- (11-20)-oriented TiTaSi2 surface (No. 166), 7.2-Å-thick slab: DFT-PBE surface energy 1.80 J/m²
- W3MoSe8 (P-6m2), neutral Mo-on-Se antisite (site 2 of 4), 36-atom cell: rev-vdW-DF2 net spin moment of the cell 2.001 μB, largest spin moment on one atom 1.357 μB
- Y2Sc3N5 (No. 166), V_Y⁰ defect, 30-atom host supercell: PW91 (remark: doubtful: the moment doesn't fit the electron count, so bands are partly filled on this k-mesh) theoretical widest gap near the Fermi level 0.583 eV, theoretical gap between filled and empty levels 0.000 eV
- (100)-oriented PdNi5 surface (No. 12), 6.2-Å-thick slab: EAM (force field) surface energy 1.72 J/m²
- ZrTiS4 (No. 11), V_Zr⁰ defect, 24-atom host supercell: DFT-PBE theoretical widest gap near the Fermi level 0.666 eV, theoretical gap between filled and empty levels 0.666 eV
- AgCuS (silver copper sulfide) (No. 62), (010) surface plane, 4.0-Å-thick slab: DFT-PBEsol mean distance to the nearest neighbour 2.219 Å, distance between the film's outermost nuclei 3.167 Å, shortest distance between two atoms 2.151 Å
- GeSi2 (Cm), neutral Si vacancy (site 8 of 8), 36-atom cell: DFT-PBEsol mean outward shift of the defect site's first shell of neighbours -0.215 Å, largest shift of a host atom 0.344 Å
- NaLiTa2O6 (No. 146): RPBE (remark: doubtful: it relaxed to a cell whose proportions differ from the given one's by over 8%) formation energy -2.53 eV per atom
- Na3BSeS2 (C2/c): PET-OMat-S (machine-learned potential) volume 22.6 Å³ per atom
- Na2TaNbS6 (No. 146): PET-OMat-S (machine-learned potential) volume 23.4 Å³ per atom
- SrAg2Ga (No. 166): PW91 (remark: doubtful) density of states within about 0.4 eV of the Fermi level 0.465 states/eV per atom
- matlockite (PbFCl) (No. 129), (100) surface plane, 8.1-Å-thick slab: GLLB-SC theoretical band gap 6.59 eV [experimental value: bulk PbFCl (P4/nmm): band gap 5.2 eV (single crystal, reflection spectroscopy)]
- MnPS3 (C2/m), Cd substituting for Mn, 1 in 6: rev-vdW-DF2 lattice constant a 6.036 Å, lattice constant b 10.47 Å, lattice constant c 6.736 Å, mean distance from the doped site to its 6 nearest neighbours 2.708 Å, change in volume per atom 1.958 %
- LaTaO4 (P2/c), (010) surface, 11.3 Å film: DFT-r2SCAN electron affinity 2.61 eV
- MgInAlO4 (No. 160), Au_Mg defect, 1/4 substitution: HSE06@PBE theoretical gap between filled and empty levels 1.626 eV, net spin moment of the cell 1 μB, largest spin moment on one atom 0.469 μB
- MgO (magnesium oxide), slab model of the (110) surface, approximately 10 Å thick: DFT-r2SCAN ionization potential 4.84 eV
- InGaO3 (R-3): DFT-PBE lattice constant a 5.293 Å, lattice constant c 14.27 Å, density 6.692 g/cm³, mean distance to the nearest neighbour 2.009 Å, shortest distance between two atoms 1.980 Å
- HfPtSi (No. 62), Pt_Si⁰ defect, pure-element reservoirs, 24-atom supercell: PET-MAD-S 1.6 (machine-learned potential) formation energy 0.55 eV
- WRuN (No. 129), V_N⁰ defect, pure-element reservoirs, 24-atom supercell: MACE-MPA-0 (machine-learned potential) formation energy 0.71 eV
- Co3Ag (I4/mmm), (100) surface, 5.5 Å film: DFT-PBE surface energy 1.79 J/m²
- wurtzite indium nitride, C_N defect, 1/18 substitution: PBEsol+D3 theoretical gap between filled and empty levels 0.000 eV
- BN (boron nitride), Se_N defect in a sheet, 1/16 substitution: DFT-HSE06 theoretical widest gap near the Fermi level 3.251 eV, theoretical gap between filled and empty levels 1.287 eV, net spin moment of the cell 1 μB, largest spin moment on one atom 0.090 μB
- SnSiO4 (No. 65): HSE06@PBE theoretical band gap 4.03 eV
- CaCdF4 (P4/mmm), (101) surface, 9.5 Å film: DFT-PBE theoretical band gap 4.14 eV